CdZn3O4 (P3m1), +0.75% biaxial strain in the (0001) plane / LAK (remark: doubtful: it includes the strain energy of another functional's geometry) / elastic strain energy: -3.319 meV/atom
trigonal In6As5N (P31m) / GFN1-xTB (tight binding) / mean atomic volume: 25.5 Å3/atom
TiAl (P-6m2) / SevenNet-l3i5 (machine-learned potential) / mean atomic volume: 16.6 Å3/atom
Na2SnBr3I3 (Fmm2) / PET-MAD-S 1.6 (machine-learned potential) / ΔEf: -1.11 eV per atom
NaAgClBr (R3m), -1.5% biaxial strain in the (0001) plane / RPBE / calculated Eg (direct): 2.576 eV
monoclinic Ru2GeSi (P21) / DFT (PBE) (remark: doubtful: the gap is so narrow that the bands may be crossed or inverted) / calculated band gap Eg: 0.13 eV; vs experiment: RuSi0.5Ge0.5 (alloy, P213): band gap 0.2 eV (electrical transport)
NiAl2 (P-3m1) / DFT (PBE) / D(E) averaged from about 0.2 eV below to about 0.2 eV above EF: 0.385 states/eV per atom / mean carrier speed at the Fermi energy: 6.311 10⁵ m/s
Cr3Te2Se (P-6m2) / DFT (PBEsol) / mean atomic volume: 20.9 Å3/atom
monoclinic K3TaNb2O9 (Cm), biaxial ε∥ = +1%, (001) plane / SevenNet-0 (machine-learned potential) / mean atomic volume: 13.6 Å3/atom
Ni (nickel) / DFT (PBEsol) / cell length a: 3.467 Å; vs experiment: a = 3.524 Å (face-centered cubic, 300 K)
orthorhombic SrMnCO2 (Pmmm), [100] axis strained uniaxially by +1% / DFT (r2SCAN) / D(E) averaged from about 0.4 eV below to about 0.4 eV above EF: 0.148 states/eV per atom / maximum site-projected spin moment: 2.631 Bohr magnetons
trigonal SiGe (P3m1), under uniaxial strain of +3.6% in the [11-20] direction, other dimensions fixed / DFT (PBE) (remark: doubtful: the gap is so narrow that the bands may be crossed or inverted) / calculated Eg (direct): 0.017 eV
PtPd3Si4 (Pm) / DFT (PBE) / D_calc: 8.591 g/cm³ / mean nearest-neighbor separation: 2.450 Å / cell length a: 5.613 Å / b-axis lattice constant: 3.530 Å / lattice constant c: 6.113 Å / ∠(a, c) of the conventional cell: 90.02 degrees
monoclinic SnGeSi10 (Cm), biaxial ε∥ = -1%, (100) plane / DFT (PBE) / direction-averaged hole mass mh (harmonic mean): 0.201 m₀ / elastic strain energy: 2.794 meV/atom / mean in-plane normal stress in the tension-positive convention: -2.003 GPa
hexagonal PtPdSi (P-62m), (0001) plane strained biaxially by -1.5%, remaining dimensions unchanged / SevenNet-l3i5 (machine-learned potential) / frequency of the lowest Γ-point optical mode (negative values denote imaginary frequencies): 38.62 cm^-1
HfCoNiSi2 (I-4m2), -1.6% biaxial strain in the (001) plane / DFT (r2SCAN) / strain perpendicular to the (001) plane: 1.472 %